First-principles data

DFT (PBEsol) predicts that a SiSn(010) slab in Cm, no. 8 (slab thickness 6.3 Å, H-passivated) has an EA of 3.5 eV.
PBEsol+D3 predicts that the (11-20) surface of HgZnTe2 in R3m (11.1 Å film) has an EA of 4.2 eV.
DFT (LDA) predicts that an Al<sub>4</sub>SiO<sub>8</sub>(001) slab in C2/m, no. 12 (film thickness 14.8 Å) has an EA of 4.4 eV.
DFT (PBE) gives an Ag<sub>2</sub>IBr(100) slab in P4/nmm, no. 129 (film thickness 8.6 Å) an EA of 4.3 eV.
hybrid DFT (HSE06) predicts that a two-dimensional crystal of ScSbTe<sub>3</sub> has an EA of 4.7 eV.
DFT (PBE) predicts that a two-dimensional crystal of Mo<sub>4</sub>Se<sub>5</sub>S<sub>3</sub> (remark: doubtful) has an EA of 3.7 eV.
DFT (PBE) predicts that a two-dimensional crystal of SrSbSe<sub>3</sub> has an EA of 4.7 eV.
DFT (PBEsol) predicts that an InGaNSb(11-20) slab in P3m1, no. 156 (film thickness 7.8 Å) has an EA of 4.4 eV.
DFT (LDA) gives a sheet of Mo2SeS3 in Cm (2 layers) (remark: doubtful) an EA of 4.0 eV.
DFT (PBE) gives a β-InGaO<sub>3</sub>(100) slab (film thickness 12.7 Å) an EA of 5.0 eV.
PW91 gives a Pb<sub>4</sub>S<sub>2</sub>SeTe(100) slab in C2/m, no. 12 (film thickness 14.1 Å) an EA of 4.1 eV.
WC predicts that a sheet of PbSnO2 (remark: doubtful) has an EA of 1.9 eV.
r2SCAN+D3(BJ) gives a sheet of 4H-CdI2 in P63mc (2 layers) an EA of 3.8 eV.
As measured, InSe (layered, R3m) has an electron affinity of 4.45 eV (few layers). hybrid DFT (HSE06) predicts that a two-dimensional crystal of InSe in R3m, no. 160 (N = 3 layers) has an EA of 4.4 eV.
optB88-vdW predicts that a two-dimensional crystal of 2H-WTe<sub>2</sub> in P6<sub>3</sub>/mmc, no. 194 (N = 3 layers) has an EA of 3.8 eV.
HSE06@PBE gives an Al<sub>3</sub>PAsSb(010) slab in Cm, no. 8 (film thickness 8.2 Å) an EA of 4.0 eV.
DFT (LDA) predicts that a scheelite-type ZrSiO<sub>4</sub>(001) slab (film thickness 10.5 Å) has an EA of 3.6 eV.
DFT (PBE) predicts that the (010) surface of LiAsSe2 in Cc (5.4 Å film) has an EA of 4.2 eV.
DFT (LDA) predicts that a two-dimensional crystal of 3R-WS<sub>2</sub> (N = 2 layers) (remark: doubtful) has an EA of 4.1 eV.
HSE06@PBE predicts that the (110) surface of thortveitite-type In2Ge2O7 in C2/m (10.6 Å film) has an EA of 5.6 eV.
revPBE+D3 gives a sheet of BiSbSeTe2 in R3m (1 layer) (remark: doubtful) an EA of 4.3 eV.
r2SCAN+rVV10 gives a (100)-oriented surface of α-cadmium sulfate in Pmn21 (slab thickness = 13.0 Å) an EA of 4.3 eV.
HSE06@PBE predicts that a two-dimensional crystal of Ga<sub>2</sub>SeS in P-3m1, no. 164 (N = 2 layers) has an EA of 3.7 eV.
HSE06@PBE predicts that a GeSi<sub>2</sub>N<sub>4</sub>(010) slab in P2<sub>1</sub>/m, no. 11 (film thickness 5.9 Å) has an EA of 4.1 eV.
SCAN predicts that a GaAl<sub>4</sub>P<sub>4</sub>As(11-20) slab in R3m, no. 160 (film thickness 7.8 Å) has an EA of 4.2 eV.
DFT (PBE) predicts that a thin (11-20)-oriented layer of InN (~7 Å thick) has an EA of 4.8 eV.
PBE+D3(BJ) predicts that a two-dimensional crystal of InGaSe<sub>2</sub> in P6<sub>3</sub>mc, no. 186 (1 layer thick) (remark: doubtful) has an EA of 4.4 eV.
PBE+D3(BJ) gives a two-dimensional crystal of HfS<sub>3</sub> in P2<sub>1</sub>/m, no. 11 (N = 2 layers) an EA of 4.8 eV.
DFT (LDA) predicts that a Cd<sub>3</sub>Hg<sub>2</sub>Se<sub>5</sub>(100) slab in I-4m2, no. 119 (film thickness 8.7 Å) has an EA of 4.7 eV.
DFT (r2SCAN) predicts that a hexagonal-diamond Ge(11-20) slab in P6<sub>3</sub>/mmc, no. 194 (slab thickness 4.0 Å, H-passivated) has an EA of 2.5 eV.
Measurements on Li3Sb (hexagonal, P63/mmc) find an electron affinity of 2.9 eV (n-type photocathode). DFT (PBEsol) gives a cubic Li<sub>3</sub>Sb(110) slab (film thickness 9.2 Å) an EA of 2.9 eV.
hybrid DFT (HSE06) predicts that a two-dimensional crystal of W<sub>2</sub>S<sub>3</sub>Se in Pmn2<sub>1</sub>, no. 31 (N = 2 layers) (remark: doubtful) has an EA of 4.2 eV.